Mn-Co-In compound Mn2CoIn (P4mm) / HSE06 (remark: doubtful: it relaxed to a cell whose proportions differ from the given one's by over 8%) / net magnetic moment: 2.56 μB per atom [observed: Mn2CoIn (F-43m): saturation moment per atom 0.475 μB (polycrystal, 5 K, SQUID)]
gold chromium sulfide (AuCrS2) (R-3m), -1% isotropic strain within the (10-10) plane / mBEEF / net magnetic moment: 0.00 μB per atom
InNdOSe2 (P4/nmm), at p = 4.5 GPa / HSE06 / net magnetic moment: 0.60 μB per atom
manganese cobalt germanide (MnCo2Ge) (Fm-3m), +1.6% [111] uniaxial strain / PBEsol / net magnetic moment: 1.25 μB per atom [observed: unstrained MnCo2Ge (Fm-3m): saturation moment per atom 1.27 μB (low temperature compared to Tc, SQUID magnetometry)]
TiAl3-type Pd3V / r²SCAN / net magnetic moment: 0.31 μB per atom
AtO2V (Cmcm) / HLE17 / net magnetic moment: 0.25 μB per atom
titanium chromium selenide (TiCr5Se6) (P-31m) / LDA (remark: doubtful) / net magnetic moment: 1.24 μB per atom
FeNi3 (P4/mmm) / PBEsol+SOC (remark: not the ground state) / net magnetic moment: 0.08 μB per atom [observed: FeNi3 (Cu3Au type, Pm-3m): saturation moment per atom 1.2 μB (ordered, approximate)]
calcium manganese oxide (Ca2MnO3) (Immm) / DSH / net magnetic moment: 0.00 μB per atom
calcium molybdenum oxide (CaMo2O4) (I4_1/amd), +1.2% [100] uniaxial strain / r²SCAN / net magnetic moment: 0.00 μB per atom
CoPt4 (I4/mmm) / r²SCAN / net magnetic moment: 0.67 μB per atom
MgMnO3 ilmenite / optPBE-vdW (remark: not the ground state) / net magnetic moment: 0.60 μB per atom
ThCr2Si2-type Co2LaP2, at p = 6 GPa / r2SCAN+SOC / net magnetic moment: 0.26 μB per atom [observed: Co2LaP2 (I4/mmm): net moment 0.184 μB/atom (at 2 K, from Arrott plots of the magnetisation, on a single crystal)]
Mg5TiAl2 (C222) / PBEsol / net magnetic moment: 0.12 μB per atom
B2 MnNi (Pm-3m) / WC / net magnetic moment: 2.18 μB per atom
tetragonal monostrontium ruthenate (I4/mcm) / AM05 / net magnetic moment: 0.32 μB per atom [observed: SrRuO3 (Pnma): saturation moment per atom 0.32 μB]
cadmium mercury manganese oxide (CdHg2Mn2O5) (R3m) / r2SCAN+rVV10 / net magnetic moment: 0.95 μB per atom
BaMnGe (P4/nmm), at 3 GPa / PBEsol / net magnetic moment: 0.79 μB per atom
Cr-Au compound CrAu4 (C2/m), (001)-plane biaxial strain: +4.5%, cell clamped out of plane / PBEsol / net magnetic moment: 0.00 μB per atom
AcCuF6 (C2/m) / r²SCAN / net magnetic moment: 0.00 μB per atom
Mn-Rh-Pt-Ga compound MnRhPtGa (F-43m) / r²SCAN / net magnetic moment: 1.24 μB per atom
Ti-Rh-Pd compound Ti3Rh2Pd (P4/mmm) / vdW-DF-cx / net magnetic moment: 0.11 μB per atom
manganese monosulfide (Cmc2_1), lattice parameters set to MnSe values / r²SCAN / net magnetic moment: 0.00 μB per atom
Ti-Co-Cu compound Ti4Co3Cu (Pmmm), sheared by +3% between the [100] and [010] axes / r²SCAN (remark: doubtful) / net magnetic moment: 0.22 μB per atom
BaLaFeO4 (I4mm) / PBEsol+SOC (remark: doubtful: the result may owe much to the strain of another method's geometry) / net magnetic moment: 0.55 μB per atom
lead zinc copper oxide (Pb4ZnCuO6) (C2/m) / PBEsol / net magnetic moment: 0.08 μB per atom
Zr-Co-Al-In compound Zr3Co6Al2In (Immm) / r2SCAN+rVV10 / net magnetic moment: 0.25 μB per atom
strontium aluminum iron oxide (Sr6AlFeO2) (Fm-3m), -1.5% [111] uniaxial strain / LDA / net magnetic moment: 0.22 μB per atom
chromium indium gallium oxide (Cr2InGaO8) (Imm2) / r²SCAN / net magnetic moment: 0.17 μB per atom
nickel cobalt sulfide (NiCoS2) (P-4m2) / rVV10 (remark: not the ground state) / net magnetic moment: 0.27 μB per atom
manganese germanide (Mn3Ge) (I4/mmm) / PBEsol (remark: not the ground state) / net magnetic moment: 1.16 μB per atom [observed: saturation moment per atom 0.23 μB (D0_22, 298 K, composition Mn3.4Ge)]
CuGdOSe (P4/nmm), +1.5% [100] uniaxial strain / PBEsol / net magnetic moment: 1.75 μB per atom